- Ta2NbC3 (Immm, orthorhombic), (001) slab, thickness t = 19.0 Å: GGA-PBEsol work function 4.35 eV
- Ga2TeSe (R3m), sheet, 1 layer: r2SCAN+D3(BJ) computed smallest direct gap 1.698 eV; vs measured: GaTe0.5Se0.5 (alloy, monoclinic, C2/m): band gap 1.8 eV (nanostructure, photoluminescence)
- HZO (HfZrO4) (Pmmn, orthorhombic): GGA-PBE (remark: doubtful: it includes the strain energy of another functional's geometry) formation energy -3.48 eV/atom
- CoNi2PdGe2Si2 (Pm): GGA-PBEsol volume 13.3 Å³/atom